[HSEsol] HfTiO4 [Pmc21], neutral O interstitial, 24-atom cell: calculated widest band gap in the vicinity of the Fermi level = 4.393 eV, calculated occupied-unoccupied gap = 4.393 eV; vs experimental value: HfTiO4 (orthorhombic, Pbcn): optical gap 3.42 eV (nanostructure, nanocrystalline sputtered film, allowed indirect transition, optical transmission)
[PBE] Ge3N8Si3 [Pm]: calculated widest band gap in the vicinity of the Fermi level = 3.083 eV, calculated occupied-unoccupied gap = 3.083 eV
[PW91] Cu3Ga [P63/mmc]: formation energy per atom = -0.09 eV per atom
[LDA] MoSeTe [P-6m2], Nb replacing Mo (next to 6 Se), 1 in 8 (remark: doubtful: it includes the strain energy of another functional's geometry): substitution energy E_sub = -0.86 eV
[PBEsol] AsNbPTa [Imm2] (remark: without LO-TO splitting): ω_max(Γ) = 383 cm⁻¹
[MACE-MPA-0 (machine-learned potential)] GeO4Si [Cmmm], Ga replacing Si, 1 in 4: substitution energy E_sub = 3.52 eV
[PBE] BS3Sc (100) surface [I-4m2], 5.1 Å film (remark: doubtful: it includes the strain energy of another functional's geometry): specific surface energy = 0.87 J/m2
[LDA] BGeLiO4 (100) surface [I-4], 11.4 Å film: electron affinity = 4.21 eV
[PBEsol] Cd3MgO6Zn2 [Cm]: volume = 11.5 Å³/atom
[PBE] TiTaO4 [I-4m2]: volume = 12.7 Å³/atom
[LDA] CoFePd2 (110) surface [Pmmm], 8.7 Å film: density of states N(E) averaged over approximately E_F ± 0.2 eV = 1.113 states/eV per atom, spin polarization P close to the Fermi level = -73.86 %, maximum local spin moment = 2.988 μ_B
[LDA] PtS4Sn, 2D sheet: cell parameter a = 3.573 angstrom, unit-cell parameter b = 6.173 angstrom, mean distance to the closest neighbouring atom = 2.401 angstrom, distance between the outermost atomic planes = 2.788 angstrom, mean bond length at the S site for 3-fold coordination = 2.461 angstrom
[PBEsol] alpha-GeTe [R3m]: volume = 26.0 Å³/atom; vs experimental value: GeTe (Fm-3m): volume 27.27 Å³/atom (diffraction)
[PBE+D3(BJ)] 1T-HfS2 [P-3m1], sheet, 3 layers: hole effective mass (harmonic mean over directions) = 0.278 m_e
[LDA] C49 Si2Zr, under +1.2% of biaxial strain in the (001) plane: density of states N(E) averaged over approximately E_F ± 0.4 eV = 0.256 states/eV per atom
[HSE06@PBE] CdHgS2 (10-10) surface [P63mc], 10.8 Å film: ionization potential (IP) = 6.21 eV
[HSE06@PBE] wolframite-type O4WZn: calculated electronic band gap = 4.67 eV
[r²SCAN+D3(BJ)+SOC] C4GeSn5 (11-20) surface [R3m], 3.7 Å film (remark: doubtful: it includes the strain energy of another functional's geometry): specific surface energy = 1.07 J/m2
[r2SCAN] As5Ga6In2N3 [Pm]: avg. NN distance (Ga) = 2.026 angstrom
[HSE06@PBE] ClOY (101) surface [P4/nmm], 9.9 Å film: ionization potential (IP) = 7.57 eV
[PBE] HfZrCrN3 [I4mm]: elastic constant C13 = 118.0 GPa, elastic constant C33 = 438.4 GPa, elastic constant C44 = 118.1 GPa, maximum local spin moment = 2.386 μ_B, isotropic Poisson ratio (VRH) = 0.245, speed of sound (longitudinal, polycrystalline) = 6.779 km/s
[LDA] CuLa4LiO8 [Cmmm], neutral vacancy on the O sublattice (next to 1 Cu and 1 Li), 28-atom cell, from the pure elements: formation energy E_f = 3.01 eV
[PBEsol] BeHgTe3Zn (010) surface [Cm], 8.5 Å film: specific surface energy = 0.28 J/m2
[r2SCAN] Hg2INaS [P4/mmm] (remark: doubtful: the cell and its end members may not have kept one structure): mixing energy relative to Na3SI and Hg3SI in the Pm-3m structure = -56.54 meV per atom